C2H3HgClN (P2_1/m)
functional: r2SCAN+D3(BJ)
lowest optical phonon at the zone centre (negative if imaginary): 33.37 cm⁻¹

Cs2TlCl3 (Immm), +1.5% equibiaxial strain in (001)
functional: LDA
remark: without LO-TO splitting
highest zone-center phonon frequency: 146 cm⁻¹

hcp gold (P6_3/mmc), ε_[11-20] = -1%, uniaxial
functional: HSE12s
remark: doubtful: the k-mesh, or the interpolation on it, may be too coarse
energy relative to the unstrained cell: -0.519 meV/atom
uniaxial stress, positive in tension: 0.533 GPa

YRh2GeAs (I4mm)
functional: PBEsol+DMFT
largest lasting moment of a d shell in the paramagnet: 0.096 μB
largest instantaneous moment of a d shell: 1.190 μB
mass enhancement of the quasiparticles: 1.104

ZnGa2SiAs4 (I-42m), -1% equibiaxial strain in (100)
functional: HSE06
remark: without LO-TO splitting
highest zone-center phonon frequency: 400 cm⁻¹

Sc3OsRuAu (I4/mmm)
functional: PET-OMAD-S (machine-learned potential)
transverse speed of sound in a polycrystal: 2.368 km/s
elastic Debye temperature: 308.0 K

wurtzite cadmium sulfide, ε_[0001] = +1%, uniaxial
functional: optB88-vdW
energy relative to the unstrained cell: 0.406 meV/atom
uniaxial stress, positive in tension: 0.627 GPa

LuCuSi (P63mc), +2% biaxial strain in the (0001) plane
functional: PBEsol
volume: 17 Å³ per atom
experiment: unstrained LuCuSi (P63/mmc): volume 17.33 Å³/atom (diffraction)

Rb2CsNbSe4 (I-42m)
functional: SG4
mean electron effective mass: 1.09 electron masses

AgTl2AsS2 (I-4m2), at 1 GPa
functional: MACE-MPA-0 (machine-learned potential)
volume: 28 Å³ per atom

InScO3 (Imma), on the lattice of YScO3
functional: HSE06
mean distance to the nearest neighbour: 2.074 Å
mean distance from the In site to its 5 nearest neighbours: 2.197 Å

MgTiCuZn (F-43m), +1% equibiaxial strain in (110)
functional: HSE06
lowest optical phonon at the zone centre (negative if imaginary): 118.6 cm⁻¹

ZnCd2HgSe4 (Pmm2)
functional: PBEsol
volume: 27 Å³ per atom

Mg2AuRh (Fm-3m), on the lattice of Mg2AuAg
functional: r²SCAN
mean distance to the nearest neighbour: 2.840 Å
mean distance from the Rh site to its 8 nearest neighbours: 2.840 Å

WCo2Ni (P4/mmm)
functional: AM05
density of states within about 0.2 eV of the Fermi level: 0.514 states/eV per atom
mean Fermi velocity: 2.392 10⁵ m/s

C3Si5 (R3m)
functional: r²SCAN
formation energy: 0.0 eV per atom